crystal; space group; system; lab value; theory; computed smallest direct gap [eV]
In3GaP4; P-43m; -1% biaxial strain in the (001) plane; In0.75Ga0.25P (P63mc): band gap 1.6 eV (nanostructure, 10 K, photoluminescence assigned to band-to-band emission); HSE06@PBE; 1.583
monoclinic tetrachlorotitanium; C2/c, No. 15; -; -; RPBE; 2.508
orthorhombic MgZnO2 (magnesium zinc oxide); Pmn2_1, No. 31; -; MgZnO2 (alloy, P63mc): band gap 4.5 eV (film); DFT (r2SCAN); 2.283
SnPtS2Se2; -; sheet, +2.4% biaxial strain in its plane; -; HSEsol; 2.087